At the HSE06 level, a Sr2Pd2Ga(100) slab in Immm (8.6 Å thin film) shows a DOS within ~0.2 eV of E_F of 0.532 states/eV per atom. At the HSE06 level, oxygen at the nitrogen position (O(N)) (site 1 of 3) in Mg2TiSiN4 in Pmn21 (1/16 substitution) shows a calculated largest energy gap near the Fermi level of 2.229 eV, a calculated electronic gap between occupied and empty levels of 1.770 eV, a net spin magnetisation per cell of 1 Bohr magnetons and a largest atomic spin magnetic moment of 0.699 Bohr magnetons. According to HSE06, a Sr2SnS3(001) slab in C2/c (15.9 Å thin film) has an E_surf of 0.38 J m-2. According to r²SCAN, a ScIn2AlN4(100) slab in I-4 (9.6 Å thin film) has an ionization potential of 5.39 eV. According to rev-vdW-DF2, Fe substituting for Mn in CrMnAs in P4/nmm (1 in 8) (remark: doubtful: it includes the strain energy of another functional's geometry) has an energy of substitution of 0.25 eV. At the r2SCAN+SOC level, NbVP in P31m shows a DOS within ~0.4 eV of E_F of 0.610 states/eV per atom. At the LDA level, dipalladium silicide in P31m shows a DOS within ~0.4 eV of E_F of 0.214 states/eV per atom. At the r²SCAN level, the (111) surface of CaTl3 in Pm-3m (11.0 Å film) shows a work function Φ of 3.60 eV. At the HSE12s+SOC level, the (110) surface of Sr2Ta2O7 in C2/m (16.7 Å film) shows a calculated lowest direct bandgap of 5.717 eV. When bulk Sr2Ta2O7 (Cmcm) is measured, the band gap is 4.6 eV. According to r2SCAN+D3(BJ), chlorine at the tellurium position (Cl(Te)) in stannite Cu2HgSnTe4 (1/16 substitution) has a calculated electronic gap between occupied and empty levels of 0.000 eV. At the PET-MAD-S 1.6 (machine-learned potential) level, a neutral S vacancy (site 4 of 6) in MgCd3S3Te in Cm (32-atom cell, from the pure elements) shows a formation energy E_f of 2.93 eV. According to rVV10, a neutral Al-on-Ga antisite (site 2 of 2) in Ga3AlAs4 in Pmm2 (32-atom cell, from the pure elements) (remark: doubtful: it includes the strain energy of another functional's geometry) has a formation energy E_f of -0.35 eV. According to PBEsol, tantalum at the niobium position (Ta(Nb)) in TiNbGaC in P-6m2 (1/8 substitution) has an energy of substitution of -0.02 eV. At the PBEsol level, a (100) surface slab of Pt2Al (approximately 11 Å thick, with Au on the outermost Pt sites) shows a mean NN distance of 2.562 angstrom, a thickness between the outermost atoms of 10.13 angstrom and a substituent–host nearest-neighbor distance in the film of 2.694 angstrom. According to HSE06, Si substituting for Ge (site 5 of 5) in Sn6CGe5 in P1 (1 in 10) has an energy of substitution of 0.19 eV. According to mTASK, a neutral scandium-on-silver antisite (Sc(Ag)) in Rb2ScAgF6 in R-3 (periodic cell with 40 atoms) (remark: doubtful) has a net spin magnetisation per cell of 0.000 Bohr magnetons.